Simulation summary

Calculations on Rb2PtC2 (P-3m1, trigonal) (in the unit cell of Cs2PtC2) with DFT-PBEsol yield a lowest optical phonon at the zone centre (negative if imaginary) of 30.96 cm⁻¹.

Calculations on Au2V3S6Te (P-62m, hexagonal) with vdW-DF-cx yield an energy of formation of -0.87 eV per atom.

With MACE-MPA-0+D3(BJ) (machine-learned potential), we obtain for CuAlCl4 (P-42c) (+0.5% uniaxial strain along [001]) an energy relative to the unstrained cell of 0.024 meV/atom and a uniaxial stress, positive in tension of 0.065 GPa.

Calculations on a sheet of MoS2 (+0.5% in-plane uniaxial strain perpendicular to the shortest lattice vector) with SevenNet-l3i5 (machine-learned potential) (remark: without LO-TO splitting) yield a top optical phonon of 467 cm⁻¹.

Calculations on SiGe (R-3m) with GFN1-xTB (tight binding) yield a volume of 23.0 Å³ per atom.

With DFT (LDA), we obtain for FeSe (Fm-3m, cubic) (remark: not the ground state; doubtful: it includes the strain energy of another functional's geometry) an energy of formation of 0.14 eV per atom. As measured, FeSe (P4/nmm) has a formation enthalpy of -75.3 kJ/mol, or -0.39 eV/atom (298 K).

With DFT-PBE, we obtain for In3GaO6 (R3, rhombohedral) (+2.4% [0001] uniaxial strain) a volume of 12.5 Å³ per atom.

Calculations on MnSe (P6_3/mmc, hexagonal) ((10-10)-plane biaxial strain: +0.5%) with MACE-MPA-0 (machine-learned potential) yield a volume of 20.2 Å³ per atom. In the lab, unstrained MnSe (P63mc) shows a volume of 24.70 Å³/atom (diffraction).